orthorhombic TaSbO5 (space group Cmcm, #63) by PBEsol -> lattice constant a 7.475 Å, length of lattice vector b 9.257 Å, c 7.466 Å, density 4.920 g cm⁻³, average nearest-neighbour interatomic distance 1.896 Å
rhombohedral Al3GaO6 (space group R3, #146), -0.75% (0001) biaxial strain by MACE-MPA-0 (machine-learned potential) -> lowest zone-centre optic mode frequency (negative when imaginary) 212.5 cm^-1
trigonal InNaBr4 (space group P3m1, #156) by LDA -> elastic constant C44 14.30 GPa
orthorhombic GaIn3 (space group Cmmm, #65) by PBE -> density of states within about 0.2 eV of the Fermi energy 0.463 states/eV per atom
β-molybdenum disilicide by PBEsol (remark: without LO-TO splitting) -> top zone-centre optical mode 424 cm^-1 [measured: MoSi2 (I4/mmm): highest zone-centre phonon 440 cm⁻¹ (Raman scattering)]
ZrSiO4 (space group R-3m) by PBE0@PBE -> calculated E_gap 6.3 eV [measured: ZrSiO4 (phase not stated): band gap 6.5 eV (approximate)]
monoclinic ScLaBr4Cl2 (space group Pm, #6), +0.75% [001] uniaxial strain by r²SCAN -> ΔE vs. the undeformed cell 0.052 meV/atom, tension-positive uniaxial stress 0.060 GPa
Ta2RuIrO8 (space group Cmmm) by LAK -> net magnetic moment μ 0.1 μB per atom
monoclinic ZrH4 (space group C2/c, #15) by rev-vdW-DF2 -> average volume per atom 97 Å³ per atom
trigonal SnSi2CGe2 (space group P3m1, #156) by rev-vdW-DF2 -> heat of formation 0.3 eV per atom
rhombohedral Al3PtRu4Ti2 (space group R3m, #160), +3% [0001] uniaxial strain by r2SCAN+rVV10 -> average volume per atom 14 Å³ per atom
rhombohedral ZrSrAs2 (space group R-3m, #166) by PET-MAD-S 1.6 (machine-learned potential) -> elastic constant C44 60.30 GPa, ν (Hill average) 0.206, longitudinal acoustic velocity (polycrystalline average) 4.985 km/s, S-wave velocity of the polycrystalline material 3.034 km/s, θ_D^el 341.2 K
trigonal ZrHf2SSe5 (space group P3m1, #156), +0.8% (0001) biaxial strain by LDA (remark: doubtful: the gap is so narrow that the bands may be crossed or inverted) -> calculated E_g^dir 0.765 eV
Al7Ga2P3As6 (space group Cm), -4.5% uniaxial strain along [100], other dimensions held by PBEsol -> electron band mass 0.32 m₀
WHfSi2O8 (space group Imm2) by BLYP -> calculated E_g^dir 0.276 eV
rhombohedral Ge13Si (space group R3m, #160), -3% (10-10) biaxial strain by Tersoff (force field) -> ΔE vs. the undeformed cell 23.76 meV/atom, mean in-plane stress (negative in compression) -5.900 GPa
monoclinic BiSbSe2Br2 (space group P2_1/m, #11) by PBE -> calculated E_g^dir 1.433 eV
trigonal Sn2S3Se (space group P3m1, #156), at a pressure of 1.5 GPa by r2SCAN+rVV10 (remark: doubtful) -> density of states within about 0.2 eV of the Fermi energy 0.132 states/eV per atom
orthorhombic AlMn2P2 (space group Cmmm, #65) by MACE-MPA-0 (machine-learned potential) (remark: doubtful: it relaxed to a cell whose proportions differ from the given one's by over 8%) -> heat of formation -0.1 eV per atom
YSc4N5 (space group Immm), +1.5% biaxial strain in the (001) plane by PET-OMat-S (machine-learned potential) -> average volume per atom 12 Å³ per atom
β-gallium(II) sulfide (space group P6_3/mmc, #194) by PBEsol+D3(BJ) -> average volume per atom 21 Å³ per atom [measured: volume 21.57 Å³/atom (diffraction)]
rhombohedral Ga2InScO6 (space group R3, #146), -1% [1-100] uniaxial strain by PBEsol -> lattice constant a 5.187 Å, c 13.82 Å, density 6.068 g cm⁻³, average nearest-neighbour interatomic distance 1.966 Å, d_min(In–first shell) 2.106 Å, longest In bond length in the first coordination shell 2.254 Å
orthorhombic CoHg2F6 (space group Pnnm, #58) by PBE+U -> heat of formation -1.9 eV per atom
rhombohedral Zn2AuPd4Zr (space group R-3m, #166) by PBE -> density 10.82 g cm⁻³, average nearest-neighbour interatomic distance 2.717 Å, lattice constant a 4.507 Å, c 22.10 Å, average nearest-neighbor distance at the 8-coordinate Zr site 2.734 Å